rhombohedral Zn2SnGeO6 (R3, #146)
functional: MACE-MPA-0 (machine-learned potential)
single-crystal elastic constant C44: 75.60 GPa
Poisson's ratio ν_H in the Hill approximation: 0.305
longitudinal sound velocity v_l (polycrystalline): 6.766 km/s
transverse acoustic velocity v_T in polycrystalline form: 3.582 km/s
elastic-constant Debye temperature T_D: 539.0 K

O3-KCrS2
functional: DFT-r2SCAN
single-crystal elastic constant C44: 37.44 GPa
largest atomic spin magnetic moment: 2.848 Bohr magnetons
Poisson's ratio ν_H in the Hill approximation: 0.236
longitudinal sound velocity v_l (polycrystalline): 6.002 km/s
transverse acoustic velocity v_T in polycrystalline form: 3.528 km/s
elastic-constant Debye temperature T_D: 426.0 K
experiment: ordered moment 3.04 μB (powder, for Cr, neutron diffraction)